Calculated properties

Li$_{2}$TlIn (Fm$\bar{3}$m) by DFT-r2SCAN => volume 19.8 Å³/atom
InSCl (Pmmn) by HSE06+D3 => volume 23.1 Å³/atom
TlOCN (Ima2) by rev-vdW-DF2 => volume 17.7 Å³/atom
Co3Ge7 (Im-3m) by DFT-r2SCAN => volume 14.4 Å³/atom
LiPd (Fd$\bar{3}$m) by DFT-r2SCAN => volume 14.1 Å³/atom; vs experiment: LiPd (P-6m2): volume = 13.85 Å³/atom (diffraction)
HfSi$_{17}$N$_{24}$ (Pm) by DFT-r2SCAN => volume 10.7 Å³/atom
double perovskite Ba$_{2}$LuSbO$_{6}$ by DFT-HSE06 => volume 14.6 Å³/atom
Hf$_{3}$Mo$_{3}$BeAs$_{2}$ (P$\bar{6}$2m) by DFT-r2SCAN => volume 16.3 Å³/atom
double perovskite NaLa$_{2}$TaO$_{6}$ by DFT-PBEsol => volume 13.7 Å³/atom
Cu$_{3}$TiTe$_{4}$ (P$\bar{4}$3m) by r²SCAN+rVV10 => volume 25.2 Å³/atom
BaSrTaSbO6 (R3) by r²SCAN+rVV10 => volume 16.0 Å³/atom
MgCuIn (F$\bar{4}$3m) by DFT-r2SCAN => volume 20.0 Å³/atom